DFT results

tetragonal RbNiSe₂ [I-4m2] was studied in HSE06 hybrid DFT, where its V/N equals 26.2 Å^3/atom.

rhombohedral KErTe₂ [R-3m] was studied in DFT (PBEsol), where its V/N equals 34.2 Å^3/atom. Measurements on KErTe2 (R-3m) find a volume of 34.06 Å³/atom (diffraction).

TiTe [Pnma] was studied in OFR2, where its V/N equals 21.0 Å^3/atom. As measured, TiTe (P63/mmc) has a volume of 20.34 Å³/atom (diffraction).

Within r2SCAN meta-GGA, cubic Pd₂AlSn₃ [Pn-3m] is found to have a ΔE_f of -0.39 eV atom⁻¹.

Within r2SCAN+D3(BJ), trigonal TeAsF [P3m1] is found to have a calculated minimum vertical band gap of 1.051 eV.

Within r2SCAN+D3(BJ), orthorhombic InGa₃PAs₃ [Pmm2] is found to have a ΔE_f of -0.42 eV atom⁻¹.

Within r2SCAN+D3(BJ), monoclinic ZrSe₃ [P2₁/m] (ε_biax = -1.5% in the (001) plane) is found to have a first-shell Zr bond distance (max.) of 2.851 angstrom and a strain component in the direction normal to (001) of 0.781 %.

Within r2SCAN meta-GGA, rhombohedral La₆MoO₁₂ [R-3] (under an applied pressure of 6 GPa) is found to have a V/N of 15.3 Å^3/atom.

Within revTPSS, orthorhombic Y₂ScInN₄ [Pmm2] is found to have a m_e* of 0.26 m_0.

Within DFT-LDA, tetragonal FeNi₂MgN [P4/mmm] is found to have a V/N of 10.4 Å^3/atom.

Within vdW-DF3-opt2, cubic Ag₃Ge [Pm-3m] is found to have a DOS within ~0.2 eV of E_F of 0.330 states/eV per atom and a mean carrier speed at the Fermi energy of 10.05 10⁵ m/s.

Within DFT (PBEsol), rhombohedral SnB₂TiO₆ [R-3] (ε_biax = -0.8% in the (11-20) plane) is found to have a calculated minimum vertical band gap of 1.954 eV.

monoclinic LuS₂ [C2/m] was studied in r2SCAN meta-GGA, where its V/N equals 21.6 Å^3/atom.

monoclinic LiVF₆ [C2/m] (under uniaxial strain of +2.4% in the [001] direction) was studied in DFT (PBEsol) (remark: without LO-TO splitting), where its top zone-centre optical mode equals 674 cm⁻¹.

Within TPSS, antiperovskite K₃AuO is found to have a calculated electronic band gap of 0.65 eV.

Within HSE06 hybrid DFT, orthorhombic BiInO₃ [Pmc2₁] (fixed BiGaO₃ cell) is found to have an average distance from each atom to its closest neighbor of 2.025 angstrom and an average In-site bond length (5 nearest neighbors) of 2.024 angstrom.

Within SevenNet-0 (machine-learned potential), trigonal Ni₂Cu₂Ge [P-3m1] is found to have a K_0 of 136 GPa.

Within rev-vdW-DF2, orthorhombic Cs₂Na₂HfTe₄ [C222] is found to have a ΔE_f of -0.99 eV atom⁻¹.

rhombohedral SrPd₂Zn [R-3m] was studied in BEEF-vdW, where its DOS within ~0.2 eV of E_F equals 0.376 states/eV per atom and its mean carrier speed at the Fermi energy equals 6.727 10⁵ m/s.

Within SG4, chalcopyrite CuInSe₂ [I-42d] is found to have a V/N of 24.1 Å^3/atom. When it is measured, the volume is 24.30 Å³/atom (293 K, diffraction).

Within HSE06+D3, 2H-SnS₂ (ε_biax = +1.6% in the (10-10) plane) is found to have a V/N of 24.0 Å^3/atom.

Within HSEsol, Ti6ZnAl [Pm-3] is found to have a DOS within ~0.2 eV of E_F of 0.574 states/eV per atom, a Hill shear modulus of 74.92 GPa, an isotropic Young's modulus in the Voigt–Reuss–Hill (VRH) scheme of 187.3 GPa, a C11 of 234.8 GPa, a C12 of 69.93 GPa and a C44 of 70.29 GPa.

Within AM05, triclinic RbCdYBr₅Cl [P1] is found to have a calculated electronic band gap of 3.34 eV.

orthorhombic TaPd₃ [Fmmm] was studied in r2SCAN meta-GGA, where its DOS within ~0.4 eV of E_F equals 0.366 states/eV per atom.

trigonal Sc₃Al₂GaN₆ [P3m1] was studied in rev-vdW-DF2, where its harmonic average of the effective mass of holes over crystal directions equals 3.876 m_0.

orthorhombic Ga₃InP₃Sb [Amm2] was studied in r2SCAN meta-GGA, where its V/N equals 23.6 Å^3/atom.

Within GFN1-xTB (tight binding), tetragonal ordered Si₀.₅Ge₀.₁Sn₀.₄ [I-4m2] is found to have a V/N of 26.4 Å^3/atom.

Within DFT (PBEsol), TaIrAu [Imm2] is found to have a V/N of 15.9 Å^3/atom.

Within PET-OMat-S (machine-learned potential), rhombohedral In₂Al₂P₃Sb [R3m] (ε_biax = +2% in the (11-20) plane, all other strains zero) is found to have a lowest optical phonon frequency at Γ (imaginary shown as negative) of 42.37 cm⁻¹.

cubic ZrV₄W [F-43m] (under an applied pressure of 6 GPa) was studied in optB88-vdW, where its DOS within ~0.2 eV of E_F equals 1.391 states/eV per atom.

Within HSE06 hybrid DFT, tetragonal LiBaScSb₂ [I-4m2] is found to have a m_e* of 0.33 m_0.

Within r2SCAN meta-GGA, tetragonal BaTaRuAs₂ [I-4m2] is found to have a basal-plane resistivity due to electron-phonon scattering at room temperature of 62.25 μΩ-cm, a 300 K lattice-scattering resistivity along c of 539.4 μΩ-cm, an EPC constant λ of 0.734 and an electron mean free path λ (300 K) of 2.754 nm.